DFT results

Task: estimate the LDA result for Cu<sub>2</sub>AgNi (#123).
Answer: V/N 12.0 A^3/atom

Q: What does PET-OMAD-S (machine-learned potential) give for rutile-type iridium oxide (under 3 GPa)?
A: The V/N is 10.4 A^3/atom.
Experiment gives IrO2 (P42/mnm) at ambient pressure a volume of 10.68 Å³/atom (diffraction).

Q: What does PET-OMat-S (machine-learned potential) give for γ-TiCu (P4/nmm) (+1% biaxial strain in the (001) plane)?
A: The V/N is 14.5 A^3/atom.
In the lab, unstrained TiCu (P4/nmm) shows a volume of 14.22 Å³/atom (diffraction).

Task: estimate the MACE-MPA-0 (machine-learned potential) result for Cs2AgSbCl6 double perovskite (Fm-3m) (at 4 GPa).
Answer: V/N 28.5 A^3/atom
In the lab, Cs2AgSbCl6 (Fm-3m) at ambient pressure shows a volume of 30.32 Å³/atom (213 K, diffraction).

Q: What does MACE-MPA-0 (machine-learned potential) give for zinc-blende ZnS (F-43m) (-1% uniaxial strain along [110])?
A: The V/N is 20.1 A^3/atom.
Experiment gives unstrained ZnS (F-43m) a volume of 19.84 Å³/atom (diffraction).

Q: What does PBE give for aluminum sulfide (#9)?
A: The V/N is 22.5 A^3/atom.

Q: What does PBE give for rhombohedral germanium telluride (+1% (0001) biaxial strain)?
A: The V/N is 28.7 A^3/atom.
Experiment gives unstrained GeTe (Fm-3m) a volume of 26.81 Å³/atom (diffraction).

Q: What does PBEsol give for WV (#221)?
A: The V/N is 14.2 A^3/atom.

Task: estimate the r2SCAN result for Rb2HgO2 (I4/mmm).
Answer: V/N 24.5 A^3/atom
Experimentally, it has a volume of 24.39 Å³/atom (diffraction).

Q: What does PET-OMAD-S (machine-learned potential) give for Ba<sub>3</sub>K (#225)?
A: The V/N is 61.3 A^3/atom.

Q: What does PET-MAD-S 1.6 (machine-learned potential) give for CaCN2 (R-3m) (+0.75% biaxial strain in the (0001) plane)?
A: The V/N is 14.8 A^3/atom.
In the lab, unstrained CaCN2 (R-3m) shows a volume of 14.54 Å³/atom (diffraction).

Task: estimate the r2SCAN result for AlB2-type zirconium diboride (uniaxial [11-20] strain of -0.8%).
Answer: V/N 10.2 A^3/atom
Measurements on unstrained ZrB2 (P6/mmm) find a volume of 10.18 Å³/atom (diffraction).

Task: estimate the PBE+D3(BJ) result for AlBaGeH (#156) (under 2 GPa).
Answer: V/N 20.1 A^3/atom
As measured, AlBaGeH (P3m1) at ambient pressure has a volume of 21.32 Å³/atom (300 K, diffraction).

Q: What does r2SCAN give for tetragonal diplatinum silicide (under 8 GPa)?
A: The V/N is 15.0 A^3/atom.
As measured, Pt2Si (I4/mmm) at ambient pressure has a volume of 15.49 Å³/atom (diffraction).

Task: estimate the PET-MAD-S 1.6 (machine-learned potential) result for 2H-silicon carbide (under 20 GPa).
Answer: V/N 9.5 A^3/atom
When SiC (P63mc) at ambient pressure is measured, the volume is 10.34 Å³/atom (diffraction).

Task: estimate the r2SCAN result for famatinite (Cu<sub>3</sub>SbS<sub>4</sub>) (under 4 GPa).
Answer: V/N 18.5 A^3/atom
As measured, Cu3SbS4 (I-42m) at ambient pressure has a volume of 19.55 Å³/atom (diffraction).

Q: What does r2SCAN give for AlB2-type titanium diboride (#191) (+2% (0001) biaxial strain)?
A: The V/N is 8.8 A^3/atom.
Experimentally, unstrained TiB2 (P6/mmm) has a volume of 8.55 Å³/atom (diffraction).

Task: estimate the LDA result for AlInSb<sub>2</sub> (#160).
Answer: V/N 30.8 A^3/atom

Q: What does rSCAN give for cubic sodium selenoantimonate (#217) (+1% (001) biaxial strain)?
A: The V/N is 26.4 A^3/atom.
Experimentally, unstrained Na3SbSe4 (I-43m) has a volume of 26.38 Å³/atom (diffraction).

Task: estimate the optB88-vdW result for YGaN2 (P-4m2).
Answer: V/N 15.0 A^3/atom

Task: estimate the PET-OMAD-S+D3(BJ) (machine-learned potential) result for Mg<sub>2</sub>CaSb<sub>2</sub> (#164).
Answer: V/N 26.3 A^3/atom
When it is measured, the volume is 28.51 Å³/atom (diffraction).

Task: estimate the MEAM (force field) result for B1 niobium carbide (+0.8% (111) biaxial strain).
Answer: V/N 12.0 A^3/atom
In experiments on unstrained NbC (Fm-3m), the volume is 11.16 Å³/atom (diffraction).

Task: estimate the WC result for fluorite cadmium fluoride (#225) (under 5 GPa).
Answer: V/N 12.6 A^3/atom
Experiment gives CdF2 (Fm-3m) at ambient pressure a volume of 13.03 Å³/atom (diffraction).

Task: estimate the LDA result for HfTiCP (#123).
Answer: V/N 13.7 A^3/atom